At the r2SCAN+rVV10 level, Ni5SbSe2 (space group I4/mmm) shows a formation energy of -0.26 eV/atom. At the r2SCAN level, UNF (space group P4/nmm) shows a formation energy of -2.77 eV/atom. According to r2SCAN+rVV10, RbK2Cu2Cl6 (space group C2/m) has a formation energy of -1.55 eV/atom. According to r2SCAN, PtTi4S8 (space group C2/m) has a formation energy of -1.37 eV/atom. At the r2SCAN level, MgHf2Pd2 (space group P4/mbm) shows a formation energy of -0.56 eV/atom. According to r2SCAN+rVV10, C12H10O12Pb3 (space group C2/c) has a formation energy of -0.81 eV/atom. According to r2SCAN, Ba3Ir4Zn4 (space group I-43m) has a formation energy of -0.34 eV/atom. At the r2SCAN+rVV10 level, AuIrBr4 (space group C2/c) shows a formation energy of -0.21 eV/atom. At the r2SCAN+rVV10 level, Tl2Pb3HgCl8 (space group R3m) shows a formation energy of -1.14 eV/atom. According to r2SCAN, Na3Dy2HoS6 (space group C2/m) has a formation energy of -2.15 eV/atom. According to r2SCAN+U, Cs3LiPu2Cl9 (space group P-3m1) has a formation energy of -2.34 eV/atom. At the r2SCAN level, Ti4Zn3Sn (space group Pmma) shows a formation energy of -0.28 eV/atom. According to r2SCAN+U, AgCu2PdF8 (space group C2/m) has a formation energy of -1.61 eV/atom. According to r2SCAN, TaPt5Zn4 (space group P4/mmm) has a formation energy of -0.65 eV/atom. According to r2SCAN, ScAl3 (space group R-3m) has a formation energy of -0.46 eV/atom. When ScAl3 (L12 ordered cubic, Pm-3m) is measured, the formation enthalpy is -0.451 eV/atom (300 K). According to r2SCAN+rVV10, YAgBi2S5 (space group Cmc21) has a formation energy of -0.89 eV/atom. At the r2SCAN level, MgIrGa2 (space group P21/c) shows a formation energy of -0.55 eV/atom. At the r2SCAN level, TaNb14Sn (space group P4/mmm) shows a formation energy of -0.04 eV/atom. According to r2SCAN+rVV10, Fr2PCl5 (space group I4mm) has a formation energy of -1.55 eV/atom. At the r2SCAN level, SrCaAu2In4 (space group Amm2) shows a formation energy of -0.63 eV/atom. According to r2SCAN, CsNaZnH4 (space group P21/m) has a formation energy of -0.29 eV/atom. According to r2SCAN, BaZnAl2 (space group R3m) has a formation energy of -0.20 eV/atom. At the r2SCAN level, Cr2AlSi3 (space group P4mm) shows a formation energy of -0.21 eV/atom. At the r2SCAN level, Sr5CaZn6 (space group Cmmm) shows a formation energy of -0.17 eV/atom.